Simulation summary

DSH gives BaSrBi2S5 (space group Cm) a theoretical energy band gap of 2.31 eV.

hybrid DFT (HSE06) predicts that YCoAl$_{2}$ intermetallic (space group Cmcm) has a theoretical energy band gap of 0.00 eV.

SOGGA predicts that Ni$_{2}$Ga$_{2}$Al intermetallic (space group P$\bar{3}$m1) ((0001) in-plane biaxial strain of +1%) has a theoretical energy band gap of 0.00 eV.

AM05 gives β-P$_{2}$W a theoretical energy band gap of 0.00 eV. As measured, it has a band gap of 0 eV (a metal, no gap).